Within WC, the (010) surface of MnP-type PtGe in Pnma (3.7 Å film) (remark: doubtful: it includes the strain energy of another functional's geometry) is found to have a specific surface energy of 1.09 J/m2.
Within PBE+D3(BJ), a neutral V$_\text{N}$ center (site 2 of 4) in InAl$_{3}$N$_{4}$ in P3m1, #156 (calculated in a cell of 32 atoms) (remark: doubtful: the moment doesn't fit the electron count, so bands are partly filled on this k-mesh) is found to have a cell spin magnetic moment of 0.515 μB and a largest atomic spin magnetic moment of 0.129 μB.
Ga4As3P in P-43m was studied in HSE06@PBE, where its computed bandgap equals 1.59 eV. In the lab, Ga4As3P (alloy, F-43m) shows a band gap of 1.72 eV (film, photoluminescence).
The (100) surface of rutile SnO2 in P42/mnm (9.5 Å film) was studied in DFT (PBEsol), where its specific surface energy equals 1.29 J/m2.
Within DFT-LDA, a Pb$_\text{In}$ center in delafossite silver indium oxide in R$\bar{3}$m, #166 (1 of 7 replaced) (remark: doubtful: it includes the strain energy of another functional's geometry) is found to have a substitution energy of 1.94 eV.
Within DFT (PBEsol), cubic cadmium(II) selenide(110) surface in F$\bar{4}$3m, #216 (11.0 Å thick film) (remark: doubtful: it includes the strain energy of another functional's geometry) is found to have a specific surface energy of 0.34 J/m2.
Within DFT-LDA, a 2D form of SiH in P$\bar{3}$m1, #164 (5 layers thick) is found to have a CBM depth below vacuum of 3.34 eV.
The (100) surface of Ga4AlPAs4 in I-4m2 (6.0 Å film) was studied in PBE+D3, where its ionization energy equals 4.98 eV.
Within DFT (PBEsol), Ag$_{4}$IBr$_{3}$ in Pm$\bar{3}$m, #221 is found to have a volume per atom of 23.9 Å3/atom.
Within DFT (PBEsol), ZrTiGe$_{2}$Si$_{2}$(100) surface in C2, #5 (6.5 Å thick film) is found to have a mean NN distance of 2.585 Å, a film thickness measured between the outermost atomic centers of 4.647 Å and a min. internuclear distance of 2.505 Å.
Mn$_{2}$FeSn(100) surface in Ama2, #40 (8.6 Å thick film) was studied in DFT-LDA, where its average DOS within approximately ±0.2 eV of the Fermi level equals 0.981 states/eV per atom, its DOS spin polarization near E$_{F}$ equals -46.72 % and its largest atomic spin magnetic moment equals 3.832 μB.
The (100) facet of Li$_{3}$SbO$_{4}$ (lithium orthoantimonate) in I4/mmm, #139 (10.4 Å thick film) was studied in DFT-LDA, where its ionization energy equals 6.09 eV.
Within HSE06@PBE, Al substituting for Hf in HfS2 in I-42d (25% Al) is found to have a computed largest eigenvalue gap in the neighborhood of the Fermi level of 1.935 eV, a computed E$_{LUMO}$ − E$_{HOMO}$ of 1.496 eV, a cell spin magnetic moment of 1 μB and a largest atomic spin magnetic moment of 0.242 μB. Measurements on undoped HfS2 (P-3m1) find a band gap of 1.7 eV.
Within DFT (PBEsol), a neutral Ge-on-Sb antisite (site 2 of 2) in SnGeSb4Te8 in P-1 (28-atom cell, from the pure elements) is found to have an E$_{form}$ of 0.02 eV.
A neutral V$_\text{O}$ center (site 1 of 2) in HfZrGe$_{2}$O$_{8}$ in I$\bar{4}$, #82 (calculated in a cell of 24 atoms) was studied in DFT-LDA, where its computed largest eigenvalue gap in the neighborhood of the Fermi level equals 2.472 eV and its computed E$_{LUMO}$ − E$_{HOMO}$ equals 2.472 eV.
Within RPBE, a neutral As$_\text{Sb}$ center in In$_{2}$GaAs$_{2}$Sb in P3m1, #156 (calculated in a cell of 24 atoms) is found to have an average DOS within approximately ±0.4 eV of the Fermi level of 0.068 states/eV per atom.